Ba2 Li1 O6 Ti1 (Fm-3m) by r2SCAN+rVV10 (remark: doubtful: a missing or small moment may come from starting with too little spin, or none) → density of states within about 0.2 eV of the Fermi level 1.321 states/eV per atom, largest spin moment on one atom 0.000 μB
Al1 B2 Ga2 Sb5 (Cm) by MACE-MPA-0 (machine-learned potential) → volume 24.6 Å³ per atom
Ca1 F1 H1 O1 (R3m), biaxial ε∥ = +0.8%, (0001) plane by WC → volume 13.5 Å³ per atom
Ir1 Pt3 (Cmmm) by PET-OMat-S (machine-learned potential) → volume 15.3 Å³ per atom
Cr1 Ta4 (R-3m), constrained to the V4Cr lattice by r²SCAN → density of states within about 0.2 eV of the Fermi level 0.752 states/eV per atom
Ba1 Nb1 O9 Sn2 Sr2 (P3m1) by HSE → energy of formation -2.40 eV per atom
orthorhombic tridymite (SiO2) (C2221), -2% strain applied along the [001] axis by Vashishta (force field) → energy relative to the unstrained cell 0.745 meV/atom, uniaxial stress, positive in tension -0.841 GPa
Al2 La1 Mg1 (P4/mmm) by r²SCAN → density 3.804 g/cm³, mean distance to the nearest neighbour 3.217 Å, lattice constant a 4.582 Å, lattice constant c 4.516 Å, mean distance from the Al site to its 12 nearest neighbours 3.224 Å
B1 Cu1 S2 (I-42d) by DFT-LDA → theoretical smallest direct gap 1.617 eV [lab value: band gap = 3.61 eV (powder, UV-Vis diffuse reflectance)]
SrTi2Ir3 (P4/mmm) by vdW-DF → theoretical band gap 0.00 eV
BeCdGeS3O (P1), +1% biaxial strain in the (010) plane by r²SCAN (remark: without LO-TO splitting) → top optical phonon 792 cm⁻¹
Ge2 Mo3 Si1 Ti3 (P-62m) by HSE → density of states within about 0.2 eV of the Fermi level 0.517 states/eV per atom
B1 Ni2 (I4/mcm), biaxial ε∥ = -1%, (001) plane by r²SCAN → density of states within about 0.2 eV of the Fermi level 0.553 states/eV per atom, energy relative to the unstrained cell 2.687 meV/atom, mean in-plane stress, positive in tension -5.265 GPa
Ta1 W3 (P4/nmm) by HSE → volume 16.3 Å³ per atom
Cd2 Mg1 S1 Te2 (C2) by r²SCAN (remark: doubtful) → hole mass (harmonic mean over directions) 0.428 m_e, shear modulus (Hill average) 17.59 GPa, Young's modulus (Hill average) 47.27 GPa, Poisson's ratio (Hill average) 0.344, longitudinal speed of sound in a polycrystal 3.721 km/s
Mg4SSeTe2 (P3m1) by rSCAN → hole mass (harmonic mean over directions) 0.555 m_e